Compound, Space group, System, Theory, Volume [A^3/atom], measured
La2Cu2GeSi, P4mm, -, r²SCAN+SOC, 21.5, -
BiSbO3, Pna2_1, -, PBEsol, 17.1, -
cubic cadmium selenide, F-43m, -1.5% uniaxial strain along [110], bond-order (force field), 27.5, unstrained CdSe (P63mc): volume 28.05 Å³/atom (diffraction)
Zn2Si, Fm-3m, -, r²SCAN, 16.6, -
Pd3In2, P-3m1, -, PBEsol, 18.5, -
Nb4Ti3Mo2, P-3m1, -, PET-OMAD-S (machine-learned potential), 16.4, -
cubic zirconium monophosphide, -, -, rSCAN, 18.4, volume 18.30 Å³/atom (diffraction)
PdNiGe, P4/nmm, +0.5% uniaxial strain along [110], r²SCAN, 13.5, -